First-principles data

PET-OMat-S (machine-learned potential) gives ordered Hf0.25Zr0.75N in P-6m2 (-1.5% equibiaxial strain in (0001)) an atomic volume of 11.8 Å³/atom.

DFT-PBEsol gives HfMoO5 in C2 a minimum first-shell distance around O of 1.754 angstrom and a distance from O to its farthest first-shell neighbor of 2.191 angstrom.

revPBE gives a sheet of GeS (+1.2% biaxial strain in its plane) (remark: doubtful) a CBM effective mass of 0.70 m_e.

DFT-PBEsol predicts that In4GaAlN6 in Cm (under uniaxial strain of +2% in the [001] direction) has a distance from N to its farthest first-shell neighbor of 2.182 angstrom and a mean transverse strain ε_trans of -0.650 %.

DFT (LDA) predicts that ScBN2 in P-62m has a formation energy per atom of -1.17 eV per atom.

DFT-PBEsol gives MnFePdPt in Pmm2 (on the lattice of MnFePdNi) a net magnetization of 1.61 μ_B/atom.

DFT-PBE gives B1 InN a bulk modulus K of 162 GPa. In experiments on it, the bulk modulus is 163 GPa (rock-salt, high-pressure phase, zero-pressure value, energy-dispersive XRD).

PBE+U gives ZnCoGaO4 in Imma a maximum site-projected spin moment of 0.000 Bohr magnetons.

RPBE gives TiHfSi2 in Pmmm a density of states N(E) averaged over approximately EF ± 0.2 eV of 0.489 states/eV per atom and an average band velocity magnitude at EF of 4.549 10⁵ m/s.

optB88-vdW predicts that SbTaCl8 in Cmmm (at 1.5 GPa) has a hole eff. mass (directional harmonic avg.) of 1.142 m_e.

DFT-PBE gives ordered Zr0.4Ti0.6N in R-3m (-0.5% equibiaxial strain in (0001)) a cell length a of 3.098 angstrom, a cell parameter along the c axis of 38.12 angstrom, a ρ of 6.227 g/cc, a nearest-neighbor distance averaged over all atoms of 2.174 angstrom, a minimum first-shell distance around Ti of 2.152 angstrom and a distance from Ti to its farthest first-shell neighbor of 2.154 angstrom.

DFT-r2SCAN predicts that TiSiC2 in P3m1 (ordered P3m1 structure with 12% unlike-atom pairs) (remark: doubtful: it includes the strain energy of another functional's geometry) has an E − E(P3m1 order, 25% unlike pairs) of -18.29 meV atom⁻¹.

HSE06@PBE gives cubic Ba2BiTaO6 (under uniaxial strain of -0.75% in the [001] direction) a computed direct band gap of 3.829 eV. When Ba2BiTaO6 (R-3) is measured, the band gap is 3.2 eV (film, 40 nm, optical absorption).

DFT-PBEsol gives Li2SbNbO6 in P4/m a lowest zone-center optical phonon frequency (negative if imaginary) of -170.7 1/cm.

SevenNet-0 (machine-learned potential) predicts that YCd3 in Fm-3m has a formation energy per atom of -0.30 eV per atom.

vdW-DF-cx predicts that 1T-PtSe2 in P-3m1 (uniaxial [1-100] strain of +2.4%, laterally clamped) has a density of states N(E) averaged over approximately EF ± 0.2 eV of 0.249 states/eV per atom.